DFT results

1. ordered SrBr1.5I0.5 [P-6m2, No. 187], +2.25% biaxial strain parallel to (10-10): GW (G0W0@LDA) calculated VBM–CBM gap 5.1 eV
2. SnHfSr2O6 [I4/m, No. 87], -1% axial strain in the [110] direction: HSE06@PBE calculated VBM–CBM gap 6.4 eV
3. berndtite (tin disulfide) [P-3m1, No. 164]: DFT-HSE06 calculated VBM–CBM gap 2.1 eV [experiment: band gap = 2.3 eV (hexagonal)]
4. ordered Sc0.5Al0.5N [P4/mmm, No. 123]: DFT-PBE calculated VBM–CBM gap 0.8 eV
5. Ga2Al7P3As6 [Cm, No. 8], -3% axial strain in the [100] direction: GLLB-SC calculated VBM–CBM gap 1.9 eV
6. TiMoB2 [I41md, No. 109]: DFT (LDA) calculated VBM–CBM gap 0.0 eV
7. scandium niobate (ScNbO4) [P-4m2, No. 115]: AM05 calculated VBM–CBM gap 1.9 eV [experiment: ScNbO4 (monoclinic wolframite-type, P2/c): band gap = 4.8 eV (powder, UV-vis diffuse reflectance)]
8. Mg3B2O6 [Pnnm, No. 58]: PBE+D3(BJ) calculated VBM–CBM gap 5.4 eV